Computed values

When Si$_2$CGe (P3m1) is calculated with PET-OMAD-S (machine-learned potential), the volume is 15.0 Å³ per atom. When Nb$_2$RuFe (P4/mmm) is calculated with DFT (PBE), the ΔH$_f$ is -0.16 eV/atom. When hexagonal Li3Sb (P63/mmc) is calculated with DFT-LDA, the average electron effective mass is 0.27 mₑ. When Nb$_3$MoO$_8$ (Cmmm) (under biaxial strain of -3% in the (100) plane, other dimensions fixed) is calculated with DFT (PBEsol), the DOS within ~0.4 eV of E$_F$ is 0.444 states/eV per atom, the degree of spin polarisation around E$_F$ is 0.61 % and the highest spin moment of any atom is 0.443 Bohr magnetons. We ran DFT (PBE) on Cs$_2$Sn$_4$Cl$_5$Br$_5$ (Cm) (uniaxially strained by -2.4% along [100]) and found that its maximum first-shell Cs–neighbour separation r$_{max}$ is 4.002 Å and its average lateral strain is 0.459 %. When NiSi (Pmmn) (+1.2% uniaxial strain along [010]) is calculated with DFT (PBEsol) (remark: without LO-TO splitting), the ω$_{max}$(Γ) is 415 cm⁻¹. In the lab, NiSi (Pnma) shows a highest zone-centre phonon of 398 cm⁻¹ (film, Raman scattering at room temperature). When AuPdSn$_2$ (P$\bar{3}$m1) is calculated with DFT (PBEsol), the volume is 20.9 Å³ per atom. When RuOS (Pmn2$_1$) is calculated with GW (G₀W₀@PBE), the theoretical direct gap E$_g$,dir is 2.075 eV. When In$_2$Ga$_2$Se$_3$Te (P3m1) is calculated with SevenNet-0+D3(BJ) (machine-learned potential), the ΔH$_f$ is -0.45 eV/atom. When 4H-SnS$_2$ (under biaxial strain of +1.6% in the (0001) plane) is calculated with PBE+D3(BJ), the lowest Γ-point phonon frequency excluding acoustic modes (imaginary reported as negative) is 30.04 cm⁻¹ and the direction-averaged optical dielectric constant is 8.162. When unstrained SnS2 (P-3m1) is measured, the electronic permittivity is 5.7 (along c, infrared reflectivity). When HfV$_2$GeO$_8$ (P$\bar{4}$m2) is calculated with SevenNet-l3i5 (machine-learned potential) (remark: without LO-TO splitting), the ω$_{max}$(Γ) is 696 cm⁻¹. When Ga$_4$Al$_2$P$_5$Sb (Cm) (under biaxial strain of +1.6% in the (010) plane, other dimensions fixed) is calculated with DFT (PBEsol), the average nearest-neighbor distance ⟨d$_{NN}$⟩ is 2.400 Å, the minimum distance from P to its nearest neighbors is 2.353 Å and the maximum first-shell P–neighbour separation r$_{max}$ is 2.453 Å.